First-principles data

Pb₄SSe₂Te in C2/m, +2% uniaxial strain along [010] by PET-MAD-S 1.6 (machine-learned potential) -> mean atomic volume 30.3 Å³ per atom
iron palladium in Pm3̄m by PBE (remark: not the ground state) -> magnetic moment 1.72 μ_B/atom [measured: FePd (alloy, Fm-3m): saturation moment per atom = 1.685 μB (magnetic induction)]
RbAgO in I4/mmm, on the lattice of CsAgO by PBEsol -> mean nearest-neighbour distance 2.318 angstrom, average Rb-site bond length (4 nearest neighbors) 2.974 angstrom
TiZrO4 in P-4m2 by MACE-MPA-0 (machine-learned potential) -> mean atomic volume 11.1 Å³ per atom
Cd4SSe3 in Cm, +3% uniaxial strain along [010] by Stillinger-Weber (force field) -> mean atomic volume 27.4 Å³ per atom
InTe in P-6m2 by LDA -> total energy with respect to the C2/m structure -19.10 meV atom⁻¹
hafnium(IV) oxide, sheet by LDA -> computed energy gap 4.95 eV
SnSi5 in P3m1 by PBE (remark: doubtful: the gap is so narrow that the bands may be inverted) -> average electron effective mass 0.29 m_e
SbGaS₃ in R3c, at 0.5 GPa by LDA -> mean atomic volume 20.9 Å³ per atom
scandium orthoaluminate in R3c by SevenNet-l3i5 (machine-learned potential) -> mean atomic volume 10.0 Å³ per atom [measured: ScAlO3 (Pnma): volume = 9.30 Å³/atom (293 K, diffraction)]
ZrSiC₂ in P3m1, at 3 GPa by PBEsol -> mean atomic volume 12.9 Å³ per atom
MoReTe₄ in P6̄m2 by rVV10 -> unit-cell parameter a 3.662 angstrom, c-axis length 13.86 angstrom, crystallographic density D_x 8.174 g/cm3, mean nearest-neighbour distance 2.753 angstrom, shortest Mo–neighbor distance in the first coordination shell 2.777 angstrom, longest Mo–neighbour distance in the first coordination sphere 2.777 angstrom
Sc₅Al₂N₇ in R3̄m, +1.5% uniaxial strain along [11-20] by PET-OMAD-S+D3(BJ) (machine-learned potential) -> mean atomic volume 10.2 Å³ per atom
B20 PtAl by r²SCAN -> unit-cell parameter a 4.878 angstrom, crystallographic density D_x 12.71 g/cm3, mean nearest-neighbour distance 2.604 angstrom [measured: a = 4.863 Å (FeSi type, powder XRD with LaB6 standard), density = 12.8 g/cm³ (X-ray)]
Mo₂SeTe₃ in Pm, +2% biaxial strain in the (001) plane by LDA -> electronic density of states near the Fermi level (within about 0.4 eV) 0.386 states/eV per atom, energy relative to the unstrained structure 9.611 meV atom⁻¹, mean in-plane stress σ_∥ (positive = tensile) 3.123 GPa
WC-type molybdenum mononitride in P6̄m2, +3% biaxial strain in the (0001) plane, other dimensions held by PET-OMat-S (machine-learned potential) (remark: without LO-TO splitting) -> top zone-centre optical mode 374 cm^-1
zinc-blende BP in F-43m by r²SCAN -> static relative permittivity 8.8 [measured: static permittivity = 11]
B₅P₃As₂ in Imm2 by PET-OMat-S (machine-learned potential) -> E_f -0.24 eV/atom
TiTaO₄ in Cmmm by SevenNet-l3i5 (machine-learned potential) -> E_f -2.85 eV/atom
Ba2FeNbO6 in Fm-3m by PBEsol -> bulk modulus B_0 150 GPa
MgZr2N3Br in P4/mmm by optB86b-vdW -> electronic density of states near the Fermi level (within about 0.2 eV) 0.178 states/eV per atom
Cd₃SeTe₂ in Cm, Cm order with 39% unlike pairs by PET-OMAD-S (machine-learned potential) -> E_f -0.43 eV/atom
Co₃In₄Ga₃ in Im3̄m by PBE -> E_f 0.00 eV/atom
GeSi₃C in R3m, +1.2% biaxial strain in the (0001) plane by rev-vdW-DF2 -> mean atomic volume 17.4 Å³ per atom
hexagonal yttrium monoaluminate in P6₃/mmc, -0.8% uniaxial strain along [1-100] by MACE-MPA-0+D3(BJ) (machine-learned potential) -> energy relative to the unstrained structure 0.357 meV atom⁻¹, tension-positive uniaxial stress -1.208 GPa
In₂Ga₂Se₃Te in P3m1 by r2SCAN+D3(BJ) -> unit-cell parameter a 3.967 angstrom, c-axis length 16.76 angstrom, crystallographic density D_x 5.335 g/cm3, mean nearest-neighbour distance 2.598 angstrom, shortest Se–neighbor distance in the first coordination shell 2.530 angstrom, longest Se–neighbour distance in the first coordination sphere 2.631 angstrom
SbBiSe₂Te in R3m by PET-OMAD-S+D3(BJ) (machine-learned potential) -> lowest Γ-point phonon frequency excluding acoustic modes (imaginary reported as negative) 53.17 cm^-1
ScGe2SbS5 in P3m1 by LDA (remark: doubtful) -> average electron effective mass 0.78 m_e
CdHg₂Se₃ in C222 by LDA -> crystallographic density D_x 7.446 g/cm3, mean nearest-neighbour distance 2.619 angstrom, unit-cell parameter a 6.067 angstrom, b-axis lattice constant 18.19 angstrom, c-axis length 6.065 angstrom, average Se-site bond length (4 nearest neighbors) 2.627 angstrom
HfZrGe₂O₈ in P2, +3.38% shear strain between [010] and [001] by PBEsol -> computed direct band gap 3.140 eV
HfSiCSn in P3m1 by PET-OMat-S (machine-learned potential) -> E_f 0.49 eV/atom
Ta2ZrN3 in P-6 by PET-OMat-S (machine-learned potential) -> lowest Γ-point phonon frequency excluding acoustic modes (imaginary reported as negative) 152.2 cm^-1